DFT results

Compound & Symmetry & System & Method & Result & measured \\
\hline
PtHg2 & P4/mmm & Ag substituting for Pt, 1 in 8 & r2SCAN & unit-cell parameter a 4.804 angstrom; unit cell dimension c 2.958 angstrom; average bond length at the dopant site (10 nearest neighbors) 2.859 angstrom; ΔV_atom/V_atom 0.790 % & - \\
ordered Sn0.5Ge0.5O2 & P21/c, no. 14 & - & PBE & unit-cell parameter a 5.538 angstrom; unit-cell parameter b 4.693 angstrom; unit cell dimension c 5.554 angstrom; conventional-cell β 112.5 ° & - \\
LiMgPdHg & F-43m, no. 216 & zinc incorporated on the mercury sublattice (ZnHg), 1 out of 8 & PBE & unit-cell parameter a 6.489 angstrom; average bond length at the dopant site (8 nearest neighbors) 2.709 angstrom; ΔV_atom/V_atom -1.415 % & - \\
Sb2Te3 & R-3m, no. 166 & tin incorporated on the antimony sublattice (SnSb), doped at 1 in 14, biaxially strained by -1% in the (0001) plane & PBE+D3(BJ) & unit-cell parameter a 4.229 angstrom; unit cell dimension c 30.42 angstrom; average bond length at the dopant site (6 nearest neighbors) 3.093 angstrom; ΔV_atom/V_atom -0.441 % & - \\
Ti2TaAl5 & P4/mmm, no. 123 & tungsten incorporated on the tantalum sublattice (WTa), 1 out of 4 & PBEsol & unit-cell parameter a 3.897 angstrom; unit cell dimension c 8.247 angstrom; average bond length at the dopant site (12 nearest neighbors) 2.777 angstrom; ΔV_atom/V_atom -0.632 % & - \\
In4Al2PSb5 & P3m1, no. 156 & tellurium incorporated on the antimony sublattice (TeSb) (site 1 of 5), 1 out of 15 & PBEsol & unit-cell parameter a 4.451 angstrom; unit cell dimension c 21.95 angstrom; average bond length at the dopant site (4 nearest neighbors) 2.854 angstrom; ΔV_atom/V_atom 0.766 % & - \\
LaAgPbSb & P4/nmm, no. 129 & - & PBE & unit-cell parameter a 4.667 angstrom; unit cell dimension c 10.12 angstrom & - \\
Mg2Pb3SnS6 & P3m1, no. 156 & antimony incorporated on the sulfur sublattice (SbS) (site 2 of 6), 1 out of 18 & PBE & unit-cell parameter a 4.022 angstrom; unit cell dimension c 20.45 angstrom; average bond length at the dopant site (6 nearest neighbors) 3.051 angstrom; ΔV_atom/V_atom 1.045 % & - \\
alpha-Ti & P63/mmc & Mg substituting for Ti, 4.17% Mg & r2SCAN & unit-cell parameter a 2.940 angstrom; unit cell dimension c 4.653 angstrom; average bond length at the dopant site (12 nearest neighbors) 2.934 angstrom; ΔV_atom/V_atom 0.647 % & - \\
Ti4NiAl11 & P4mm, no. 99 & silicon incorporated on the aluminum sublattice (SiAl) (site 3 of 7), doped with 4.55% silicon & PBE & unit-cell parameter a 3.882 angstrom; unit cell dimension c 16.34 angstrom; average bond length at the dopant site (12 nearest neighbors) 2.794 angstrom; ΔV_atom/V_atom -0.707 % & - \\
MnNi3O4 & P2/m, no. 10 & iron incorporated on the manganese sublattice (FeMn), 1 out of 4 & PBEsol & unit-cell parameter a 2.982 angstrom; unit-cell parameter b 5.840 angstrom; unit cell dimension c 4.161 angstrom; average bond length at the dopant site (6 nearest neighbors) 2.071 angstrom; ΔV_atom/V_atom -0.278 % & - \\
CdZn2O3 & R3, no. 146 & nitrogen incorporated on the oxygen sublattice (NO) (site 2 of 4), doped with 4.17% nitrogen & r2SCAN & unit-cell parameter a 5.813 angstrom; unit cell dimension c 16.29 angstrom; average bond length at the dopant site (4 nearest neighbors) 1.978 angstrom; ΔV_atom/V_atom -0.167 % & - \\
InGaAlN3 & P21 & - & LDA & unit-cell parameter a 5.618 angstrom; unit-cell parameter b 5.237 angstrom; unit cell dimension c 5.624 angstrom; density 5.868 g/cm^3; mean nearest-neighbour (NN) spacing 1.931 angstrom; conventional-cell β 119.9 ° & - \\
MgAl & R-3m, no. 166 & germanium incorporated on the aluminum sublattice (GeAl), 1 out of 16 & PBE & unit-cell parameter a 3.064 angstrom; unit cell dimension c 14.42 angstrom; average bond length at the dopant site (12 nearest neighbors) 3.037 angstrom; ΔV_atom/V_atom 0.080 % & - \\
TaSiC2 & P63mc, no. 186 & - & PBE & unit-cell parameter a 3.239 angstrom; unit cell dimension c 21.86 angstrom & - \\
beta-BaZn2P2 & - & - & PBEsol & unit-cell parameter a 3.976 angstrom; unit cell dimension c 13.04 angstrom & a = 4.019, c = 13.228 Å (diffraction) \\
BAlSb2 & R3m, no. 160 & - & PBE & unit-cell parameter a 4.048 angstrom; unit cell dimension c 20.42 angstrom & - \\
HfTiSe2Te2 & P3m1, no. 156 & - & PBE+D3(BJ) & unit-cell parameter a 3.688 angstrom; unit cell dimension c 12.57 angstrom & - \\
GaAl2BN4 & Fmm2 & - & PBE & unit-cell parameter a 5.997 angstrom; unit-cell parameter b 12.02 angstrom; unit cell dimension c 8.556 angstrom & - \\
ordered W0.4Mo0.6 & C2/m, no. 12 & - & PBEsol & unit-cell parameter a 9.930 angstrom; unit-cell parameter b 3.136 angstrom; unit cell dimension c 7.022 angstrom & - \\
NbMoS2Se2 & P-6m2, no. 187 & indium incorporated on the niobium sublattice (InNb), 1 out of 4 & PBE+D3(BJ) & unit-cell parameter a 3.327 angstrom; unit cell dimension c 12.24 angstrom; average bond length at the dopant site (6 nearest neighbors) 2.597 angstrom; ΔV_atom/V_atom 2.557 % & - \\
RbCl & Pm-3m, no. 221 & - & PBEsol & unit-cell parameter a 3.888 angstrom; density 3.417 g/cm^3; mean nearest-neighbour (NN) spacing 3.367 angstrom; shortest interatomic distance 3.367 angstrom & RbCl (cubic, Fm-3m): density = 2.76 g/cm³ (298 K) \\
C54 TiSi2 & Fddd & under +2.4% of biaxial strain in the (001) plane & PBE & unit-cell parameter a 4.919 angstrom; unit-cell parameter b 8.463 angstrom; unit cell dimension c 8.511 angstrom & TiSi2 (Fddd): a = 4.8, b = 8.268, c = 8.552 Å (diffraction, on the paper's own axes) \\
GaP & P3m1, no. 156 & mercury incorporated on the gallium sublattice (HgGa), 1 out of 18 & PBEsol & unit-cell parameter a 3.844 angstrom; unit cell dimension c 6.339 angstrom; average bond length at the dopant site (4 nearest neighbors) 2.481 angstrom; ΔV_atom/V_atom 0.987 % & - \\
In3GaAs4 & R3m & Pb substituting for Ga, 1 in 4 & PBE & unit-cell parameter a 4.348 angstrom; unit cell dimension c 42.40 angstrom; average bond length at the dopant site (4 nearest neighbors) 2.813 angstrom; ΔV_atom/V_atom 2.573 % & - \\
ordered ZnTe0.25Se0.75 & P-43m, no. 215 & - & PBE & unit-cell parameter a 5.854 angstrom; density 5.182 g/cm^3; mean nearest-neighbour (NN) spacing 2.522 angstrom; mean separation ⟨d⟩ between selenium and its 4 closest neighbors 2.507 angstrom & - \\
ScTaO4 & C2/m & - & PBEsol & unit-cell parameter a 12.86 angstrom; unit-cell parameter b 3.899 angstrom; unit cell dimension c 6.804 angstrom; density 5.908 g/cm^3; mean nearest-neighbour (NN) spacing 1.936 angstrom; conventional-cell β 107.2 ° & - \\
Pd4Au3Ag2In3 & Imm2 & Hg substituting for In (next to 3 Ag, 4 Au and 5 Pd), 11.1% Hg & r2SCAN & unit-cell parameter a 4.128 angstrom; unit-cell parameter b 12.40 angstrom; unit cell dimension c 8.063 angstrom; average bond length at the dopant site (12 nearest neighbors) 2.913 angstrom; ΔV_atom/V_atom 0.064 % & - \\
chalcopyrite CuBS2 & - & - & PBE & unit-cell parameter a 5.032 angstrom; unit cell dimension c 9.074 angstrom & a = 5.044, c = 8.947 Å (powder X-ray diffraction) \\
W3GeSi5 & Imm2, no. 44 & - & PBE & unit-cell parameter a 3.251 angstrom; unit-cell parameter b 9.762 angstrom; unit cell dimension c 7.937 angstrom; density 10.08 g/cm^3; mean nearest-neighbour (NN) spacing 2.607 angstrom; shortest interatomic distance 2.594 angstrom & - \\
ordered Hf0.5Ti0.5Si2 & F222, no. 22 & niobium incorporated on the hafnium sublattice (NbHf), 1 out of 6 & PBE & unit-cell parameter a 4.917 angstrom; unit-cell parameter b 8.438 angstrom; unit cell dimension c 8.741 angstrom; average bond length at the dopant site (10 nearest neighbors) 2.719 angstrom; ΔV_atom/V_atom -0.900 % & - \\
ordered Mo0.875W0.125 & Im-3m, no. 229 & - & PBEsol & unit-cell parameter a 6.262 angstrom & - \\